DFT results

Q: What does PBEsol give for CsCl-type MgSc?
A: The volumetric mass density is 2.543 g/cm^3, the average distance from each atom to its closest neighbor is 3.086 Å, the cell parameter a is 3.563 Å and the Mg-site bond length averaged over the 8 nearest neighbours is 3.086 Å.
In the lab, it shows a = 3.597 Å (experiment quoted from Pearson's Handbook).

Q: What does PBEsol give for rock-salt TiN [Fm-3m] (+0.5% biaxial strain in the (110) plane)?
A: The volumetric mass density is 5.494 g/cm^3, the average distance from each atom to its closest neighbor is 2.104 Å, the minimum first-shell distance around Ti is 2.104 Å, the first-shell Ti bond distance (max.) is 2.112 Å and the (110) out-of-plane strain is -0.312 %.
Measurements on unstrained TiN (cubic, Fm-3m) find a density of 5.44 g/cm³ (theoretical (X-ray) density).